Computed values

Compound & Symmetry & System & lab value & Theory & Remark & ω_max(Γ) [cm⁻¹] \\
\hline
GeSi₅N₈ & F4̄3m, no. 216 & - & - & PBEsol & without LO-TO splitting & 961 \\
RbScO₂ & P6₃/mmc, no. 194 & uniaxial [11̄00] strain of -1% & - & PET-OMAD-S (machine-learned potential) & without LO-TO splitting & 598 \\
In₅PAs₄ & I4̄m2, no. 119 & biaxially strained by -1.2% in the (001) plane & - & PBEsol & without LO-TO splitting & 307 \\
Sb₄Se₃ & R3̄m, no. 166 & uniaxially strained by +2% along [11̄00], zero transverse strain & - & rev-vdW-DF2 & without LO-TO splitting & 182 \\
Hg₈Se₅Te₃ & P3m1, no. 156 & - & - & r2SCAN & without LO-TO splitting & 171 \\
CaRh₂GaSi & I4mm, no. 107 & - & - & PET-OMat-S (machine-learned potential) & without LO-TO splitting & 359 \\
HfSi₂C₃ & Imm2, no. 44 & - & - & PBEsol & without LO-TO splitting & 790 \\
Zr₂VC₃ & P4/mmm, no. 123 & - & - & PET-OMat-S (machine-learned potential) & without LO-TO splitting & 738 \\
KYS2 & R-3m & -1% biaxial strain in the (11-20) plane & - & PBEsol & without LO-TO splitting & 273 \\
monoclinic Ga₂S₃ & - & at a pressure of 8 GPa & Ga2S3 (Cc) at ambient pressure: highest zone-centre phonon = 407 cm⁻¹ (powder, Raman scattering) & r2SCAN & without LO-TO splitting & 432 \\
CaAlBiO & P63mc & - & - & SOGGA11 & without LO-TO splitting & 763 \\
Be₂Zn₃S₄Se & I4̄m2, no. 119 & - & - & r²SCAN+D4 & without LO-TO splitting & 599 \\
hexagonal RhB & - & - & - & PBEsol & without LO-TO splitting & 584 \\
CsMgSbBr6 & P312 & at 3 GPa & - & PBEsol & without LO-TO splitting & 276 \\
MnGa₄ & Pnnm, no. 58 & - & - & PBEsol & not the ground state; without LO-TO splitting & 262 \\
Rb2CdF2Cl2 & I4/mmm & - & - & HSE06 & without LO-TO splitting & 288 \\